Calculated properties

Formula, Symmetry, System, measured, Method, Remark, Mean atomic volume [Å³/atom]
Fe2AlB2, Cmmm, spins parallel, Fe2AlB2 (Cmmm): volume 9.28 Å³/atom (diffraction), r²SCAN, doubtful, 9.1